Calculations on In2TeSe in Pmn21 with DFT-PBE yield a density of 5.722 g/cm³, a mean distance to the nearest neighbour of 2.749 Å, a lattice constant a of 4.346 Å, a lattice constant b of 5.098 Å, a lattice constant c of 11.43 Å and a mean distance from Se to its 3 nearest neighbours of 2.731 Å.

With PET-OMat-S (machine-learned potential), we obtain for Sr2Ca2SnGe in Pmn21 a formation energy of -0.64 eV/atom.

With r2SCAN+rVV10, we obtain for a sheet of CuSn3O4 in Pmm2 (2 layers) (remark: doubtful) a work function of 4.88 eV.

Calculations on an ultrathin sheet of CdPSe3 in R-3 (1 ML) with rev-vdW-DF2 yield a cleavage energy of 0.27 J/m2.

Calculations on the (100) face of Ga2AlP3 in I-4m2 (5.8 Å slab) with DFT-PBEsol yield an electron affinity of 5.16 eV.

Calculations on the point defect Ag(Cu) in orthorhombic La2CuO4 (1 in every 4 substituted) with r2SCAN+SOC (remark: doubtful: it includes the strain energy of another functional's geometry) yield a substitution energy of 2.12 eV.

Calculations on the (11-20) face of KSrCO3F in P-6m2 (5.2 Å slab) with DFT-PBE yield an electron affinity of 1.71 eV.

Calculations on the (010) face of SnSiO4 in Cmmm (6.4 Å slab) with DFT-r2SCAN yield an electron affinity of 5.54 eV.

With BLYP, we obtain for O substituting for F in Cs2TiF6 in P-3m1 (8.33% O) a net spin moment of the cell of 1 μB and a largest spin moment on one atom of 0.929 μB.

Calculations on a neutral Co vacancy in CoF2 in P42/mnm (under -1.6% of biaxial strain in the (001) plane, 24-atom cell) with PW91 yield a net spin moment of the cell of 23 μB and a largest spin moment on one atom of 2.939 μB.

With DFT-PBEsol, we obtain for an ultrathin sheet of W4S3O5 (remark: doubtful) an ionization energy of 5.25 eV.

Calculations on Zn4TeSe2S in P-42m with DFT-PBEsol yield a formation energy of -0.60 eV/atom.

Calculations on the point defect P(Si) in SiC in R-3m (1 in every 14 substituted) with DFT-PBE yield a lattice constant a of 3.079 Å, a lattice constant c of 16.02 Å, a mean distance from the doped site to its 3 nearest neighbours of 1.857 Å and a change in volume per atom of -1.158 %.

Calculations on PtAuSnGe7 in P1 with DFT-PBE (remark: doubtful: it includes the strain energy of another functional's geometry) yield an energy of mixing from PtAuSn8 and PtAuGe8 in the C222 structure of 9.275 meV/atom.

Calculations on In4Al4AsP3Bi4 in Imm2 with DFT-PBEsol yield a formation energy of -0.06 eV/atom.

With PET-MAD-S 1.6 (machine-learned potential), we obtain for the (110) face of zincblende SiGe in F-43m (film thickness: 3.9 Å, termination: H) a surface energy relative to the bulk and H2 molecules of 0.310 J/m².

Calculations on the point defect Sb(Si) (next to 4 Si) in Si4Ge3Sn in P3m1 (1 in every 16 substituted) with SevenNet-l3i5 (machine-learned potential) yield a substitution energy of 0.45 eV.

Calculations on an ultrathin sheet of InGaSSe with DFT-PBE (remark: doubtful) yield an electron affinity of 4.69 eV.

Calculations on CuCrO2 in C2/m with WC yield a largest spin moment on one atom of 2.667 μB. As measured, CuCrO2 (R-3m) has an ordered moment of 2.8 μB (for Cr, give or take 0.2, the largest moment of an elliptical helix, at 5 K, by neutron diffraction, on a single crystal).

Calculations on the (110) face of CeCuBi in F-43m (4.8 Å slab) with DFT-PBE yield a distance between the film's outermost nuclei of 2.953 Å.

With PBE+D3, we obtain for the (110) face of zincblende InP (6.2 Å slab) (remark: doubtful: it includes the strain energy of another functional's geometry) a surface energy of 0.84 J/m2. Experiment gives it a surface energy of 0.86 J/m² (single crystal, (110) face, indentation bend fracture).

Calculations on the point defect V(S)[0] in a sheet of HfS2 (36-site supercell) with DFT-PBE yield a work function of 4.89 eV.

With DFT-PBE, we obtain for Ag substituting for Cu in Cu in Fm-3m (12.5% Ag) a lattice constant a of 3.720 Å, a mean distance from the doped site to its 12 nearest neighbours of 2.630 Å and a change in volume per atom of 6.454 %.

Calculations on the (001) surface of BaAgO2 in Cmcm (4.4 Å film) with rev-vdW-DF2 yield a calculated band gap of 0.23 eV.

Calculations on a (11-20)-oriented film of In2SbBi (~7 Å slab cut parallel to the {110} planes of the cubic parent structure) with DFT-HSE06 yield an ionization energy of 4.67 eV.

With PET-OMAD-S (machine-learned potential), we obtain for a neutral Si vacancy (site 4 of 4) in Ti3IrSi4 in Pm (32-atom cell, from the pure elements) a formation energy of 1.79 eV.

With r2SCAN+SOC, we obtain for a (001)-oriented film of PdAu2 (~12 Å thick, outermost Au replaced by Ag) a work function of 4.19 eV.

Calculations on the (11-20) face of CuPt-ordered GaAlAs2 (8.1 Å slab) with PBE+D3(BJ) yield an electron affinity of 4.05 eV.

With DFT-PBE, we obtain for S substituting for C in rock-salt HfC in Fm-3m (1 in 27) a substitution energy of -0.66 eV.

Calculations on Pb4S2SeTe in C2/m with DFT-PBEsol (remark: without LO-TO splitting) yield a highest zone-center phonon frequency of 187 cm-1.

Calculations on an ultrathin sheet of SnPtS2Se2 in C2/m (1 ML) with vdW-DF2 yield a formation energy of -0.34 eV/atom.

Calculations on the (010) face of In2GaP2As in Imm2 (18.3 Å slab) with PET-OMat-S (machine-learned potential) yield a surface energy of 0.60 J/m2.